Simulation summary

PET-OMat-S (machine-learned potential) predicts that ZnCuIrCo [F-43m, no. 216] has a cell volume per atom of 12.9 Å^3/atom. r2SCAN gives TaTcIrGa [P42/mmc] a cell volume per atom of 15.0 Å^3/atom. r2SCAN gives palladium metaarsenate (PdAs2O6) [P-31m, no. 162] (+1% equibiaxial strain in (10-10)) a cell volume per atom of 10.7 Å^3/atom. PBEsol gives PbCo5Ge [P4/mmm, no. 123] a cell volume per atom of 13.0 Å^3/atom. HSEsol gives Mg2CuPt2MnTi2 [P-4m2, no. 115] a cell volume per atom of 14.3 Å^3/atom. r2SCAN predicts that Al2CuIr2MnZr2 [P-4m2, no. 115] (ordered P-4m2 structure with 67% unlike-atom pairs) has a cell volume per atom of 15.3 Å^3/atom. PET-OMat-S (machine-learned potential) gives NiHfSi3 [Cmmm, no. 65] a cell volume per atom of 14.9 Å^3/atom. rVV10 predicts that C6F4S4 [P21/c, no. 14] has a cell volume per atom of 15.3 Å^3/atom. PBEsol predicts that NaO2Br [C2/c, no. 15] has a cell volume per atom of 15.5 Å^3/atom. SevenNet-0 (machine-learned potential) predicts that NbMg3O4 [Cmmm, no. 65] has a cell volume per atom of 10.2 Å^3/atom. r2SCAN+rVV10 gives Ge3S4Te2 [P-3m1, no. 164] a cell volume per atom of 22.1 Å^3/atom. MACE-MPA-0 (machine-learned potential) predicts that Ca4P2BrCl [I-4] has a cell volume per atom of 35.5 Å^3/atom. EAM (force field) gives Al5Cu2AgNi2 [C2/m, no. 12] (+2.4% equibiaxial strain in (010)) (remark: doubtful: it relaxed to a cell whose proportions differ from the given one's by over 8%) a cell volume per atom of 16.1 Å^3/atom. SevenNet-0 (machine-learned potential) gives Sn3AlY12 [P4/mmm, no. 123] a cell volume per atom of 28.4 Å^3/atom. PET-OMat-S (machine-learned potential) gives Cu3Co [Cmmm, no. 65] a cell volume per atom of 11.5 Å^3/atom. SevenNet-0 (machine-learned potential) gives Ni3RuCu3Mo [Cm, no. 8] a cell volume per atom of 12.3 Å^3/atom. vdW-DF-cx gives Al3CuNi4 [Pmmm, no. 47] a cell volume per atom of 11.7 Å^3/atom. PET-OMat-S (machine-learned potential) gives ZnFe6Si [P-6m2, no. 187] a cell volume per atom of 11.7 Å^3/atom. PBEsol gives Au2CuSn4 [C2/m] (at 1 GPa) a cell volume per atom of 21.3 Å^3/atom. PET-MAD-S 1.6 (machine-learned potential) gives Mo3Sb [Pm-3n, no. 223] a cell volume per atom of 16.6 Å^3/atom. In the lab, unstrained InTe (Fm-3m) shows a volume of 29.22 Å³/atom (diffraction). r2SCAN-L gives InTe [Fm-3m] (+2.4% uniaxial strain along [111]) a cell volume per atom of 30.9 Å^3/atom. Experimentally, CoFe (Pm-3m) has a volume of 11.66 Å³/atom (diffraction). r2SCAN predicts that B2 CoFe has a cell volume per atom of 11.4 Å^3/atom. PBEsol gives Cu2Co2Ti3 [I4/mmm, no. 139] (at 9 GPa) a cell volume per atom of 12.2 Å^3/atom. r2SCAN predicts that NiRhRu4 [P3m1, no. 156] (at 5 GPa) has a cell volume per atom of 12.9 Å^3/atom. PBEsol predicts that LaY2RhPd2Ge3 [Amm2] has a cell volume per atom of 19.3 Å^3/atom. EAM (force field) gives PtNi2Ti [P4/mmm, no. 123] (remark: doubtful: it relaxed to a cell whose proportions differ from the given one's by over 8%) a cell volume per atom of 13.2 Å^3/atom. MS0 gives Ag2SrS2 [P-3m1, no. 164] a cell volume per atom of 22.4 Å^3/atom. r2SCAN gives SnVO2 [R-3m, no. 166] a cell volume per atom of 13.6 Å^3/atom. r2SCAN gives FeZrLuGe2 [C2/m, no. 12] a cell volume per atom of 17.5 Å^3/atom. As measured, ScSb (Fm-3m) has a volume of 25.05 Å³/atom (diffraction). PET-MAD-S 1.6 (machine-learned potential) predicts that scandium antimonide (ScSb) [Pm-3m, no. 221] has a cell volume per atom of 23.9 Å^3/atom. In the lab, Sr2TiO4 (I4/mmm) shows a volume of 13.58 Å³/atom (diffraction). SevenNet-0 (machine-learned potential) predicts that K2NiF4-type strontium orthotitanate has a cell volume per atom of 14.0 Å^3/atom. In experiments on Zn3Au (Pm-3n), the volume is 15.43 Å³/atom (diffraction). PBEsol predicts that Zn3Au [Pmm2, no. 25] has a cell volume per atom of 14.7 Å^3/atom.